{"compound": "AgScMnCl6", "space_group": "P312", "method": "DFT-HSE06", "mean atomic volume [Å³/atom]": 24.5}
{"compound": "Ca₄O₃S", "space_group": "I4̄2m, tetragonal", "system": "pressure: 12 GPa", "method": "PET-OMAD-S (machine-learned potential)", "mean atomic volume [Å³/atom]": 15.1}
{"compound": "TiSn3Te4S4", "space_group": "P2/m", "method": "rVV10", "mean atomic volume [Å³/atom]": 27.6}
{"compound": "MoZn₃N₄", "space_group": "I4̄2m, tetragonal", "method": "HISS", "mean atomic volume [Å³/atom]": 12.0, "lab value": "MoZn3N4 (Pmn21): volume 12.33 Å³/atom (295 K, diffraction)"}
{"compound": "CaZn2La", "space_group": "Fm-3m", "method": "BLYP", "mean atomic volume [Å³/atom]": 27.0}
{"compound": "In₂AlAs₂Bi", "space_group": "Imm2, orthorhombic", "method": "DFT-r2SCAN", "mean atomic volume [Å³/atom]": 29.5}
{"compound": "lunar caustic", "space_group": "P2₁2₁2, orthorhombic", "method": "MACE-MPA-0 (machine-learned potential)", "remark": "doubtful: it relaxed to a cell whose proportions differ from the given one's by over 8%", "mean atomic volume [Å³/atom]": 14.4, "lab value": "AgNO3 (Pbca): volume 12.97 Å³/atom (diffraction)"}
{"compound": "Ga₄Ti₂Sc", "space_group": "I4/mmm, tetragonal", "method": "DFT-r2SCAN", "mean atomic volume [Å³/atom]": 16.7}
{"compound": "Al₂In₅As₄P₃", "space_group": "R3m, rhombohedral", "method": "GFN1-xTB (tight binding)", "mean atomic volume [Å³/atom]": 25.2}
{"compound": "Cd₂GeSiAs₂P₂", "space_group": "C2, monoclinic", "method": "r2SCAN+SOC", "mean atomic volume [Å³/atom]": 23.2}
{"compound": "Sn₂ZrS₄Se₂", "space_group": "Cm, monoclinic", "method": "rVV10", "mean atomic volume [Å³/atom]": 24.9}
{"compound": "CuMo₃", "space_group": "Immm, orthorhombic", "method": "EAM (force field)", "remark": "doubtful: it relaxed to a cell whose proportions differ from the given one's by over 8%", "mean atomic volume [Å³/atom]": 15.2}
{"compound": "Pt₂Mo₃Ta₃", "space_group": "R32, rhombohedral", "method": "optB86b-vdW", "mean atomic volume [Å³/atom]": 16.4}
{"compound": "MoRu", "space_group": "Pmmn", "method": "MACE-MPA-0 (machine-learned potential)", "mean atomic volume [Å³/atom]": 14.8}
{"compound": "AlCoZnZr", "space_group": "F4̄3m, cubic", "method": "rev-vdW-DF2", "mean atomic volume [Å³/atom]": 14.8}
{"compound": "Co2AuCu", "space_group": "P4/mmm", "method": "DFT-HSE06", "mean atomic volume [Å³/atom]": 13.7}